We ran rev-vdW-DF2 on Ti3Ni (P4/mmm) and found that its mean atomic volume is 14.9 Å3/atom. We ran PET-OMat-S (machine-learned potential) on BaSrAsI (No. 160) and found that its mean atomic volume is 39.9 Å3/atom. When TiHfAu (No. 164) is calculated with DFT-LDA, the mean atomic volume is 17.1 Å3/atom. We ran DFT (PBEsol) on VFeO3 (No. 161) (remark: doubtful) and found that its mean atomic volume is 9.6 Å3/atom. We ran PET-OMat-S (machine-learned potential) on Ca2C3 (No. 58) and found that its mean atomic volume is 17.4 Å3/atom. When LiPd2Cu9 (P-3m1) is calculated with HISS, the mean atomic volume is 12.7 Å3/atom. We ran PBEsol+D3(BJ) on CuInTe2 (No. 160) and found that its mean atomic volume is 28.4 Å3/atom. In the lab, CuInTe2 (I-42d) shows a volume of 29.33 Å³/atom (diffraction). We ran MACE-MPA-0 (machine-learned potential) on Al2SbBi (No. 122) and found that its mean atomic volume is 31.4 Å3/atom.